KLaO6Zr2 (P4/mmm, #123), at 10 GPa | PBEsol | volume: 13.2 Å³ per atom
CSiTaV (R3m, #160), +1% uniaxial strain along [0001] | PET-MAD-S 1.6 (machine-learned potential) | volume: 12.7 Å³ per atom
HfO6Pb2Sn (I4mm, #107) | PBEsol | volume: 13.9 Å³ per atom
Cu4O7V2 (C222_1, #20) | PBE+U | volume: 14.2 Å³ per atom
Sc2PCl3 (P4/mmm), +3% uniaxial strain along [110] | revPBE | volume: 24.1 Å³ per atom
LuPb2AsO6 (P4/mmm), at 15 GPa | r2SCAN | volume: 12.4 Å³ per atom
Mo2PTe2 (R-3m, #166) | r2SCAN+rVV10 | volume: 22.4 Å³ per atom
Bi2Lu (Cmce, #64) | PBEsol | volume: 28.3 Å³ per atom
Ga4PAsSb2 (Cm) | PBEsol | volume: 24.7 Å³ per atom
Sn2AlTaO6 (P4/mmm) | PBE | volume: 12.3 Å³ per atom
ordered BaZr0.5Ti0.5O3 (Pmm2, #25), +1.5% uniaxial strain along [001] | r2SCAN | volume: 14.1 Å³ per atom
ordered Tl2Ge0.5Sn0.5F6 (P-3m1, #164) | LDA | volume: 15.0 Å³ per atom
3R-CuInO2 | PBEsol | volume: 13.6 Å³ per atom; vs lab value: volume 13.60 Å³/atom (diffraction)
epsilon-In2S3 | LDA | volume: 21.7 Å³ per atom; vs lab value: volume 21.83 Å³/atom (diffraction)
WMoS2Se2 (P-6m2), +0.5% uniaxial strain along [1-100] | r2SCAN+D3(BJ) | volume: 19.2 Å³ per atom
TiTa (P-3m1) | PET-OMat-S (machine-learned potential) | volume: 18.0 Å³ per atom
Mg2ZnCl6 (C2/m), -1% biaxial strain in the (100) plane | SevenNet-0+D3(BJ) (machine-learned potential) | volume: 21.8 Å³ per atom
CsO12Os4Tl (I-4m2, #119) | r2SCAN | volume: 14.3 Å³ per atom
Pb2AlTaO6 (Fm-3m) | PBEsol | volume: 12.0 Å³ per atom
CaHoPd2 (Fm-3m, #225), -1.5% biaxial strain in the (001) plane | PET-OMat-S (machine-learned potential) (remark: not the ground state) | volume: 21.2 Å³ per atom
LiSbS2 (R-3m), -1% uniaxial strain along [11-20] | PET-OMat-S+D3(BJ) (machine-learned potential) | volume: 19.4 Å³ per atom
CSi3 (P3m1, #156), +1.2% biaxial strain in the (0001) plane | Tersoff (force field) | volume: 14.9 Å³ per atom
ordered Ta0.5Nb0.5VO5 (Pm, #6), +2.4% biaxial strain in the (100) plane | r2SCAN | volume: 13.3 Å³ per atom
BMnNb (P-62m, #189) | LDA | volume: 10.7 Å³ per atom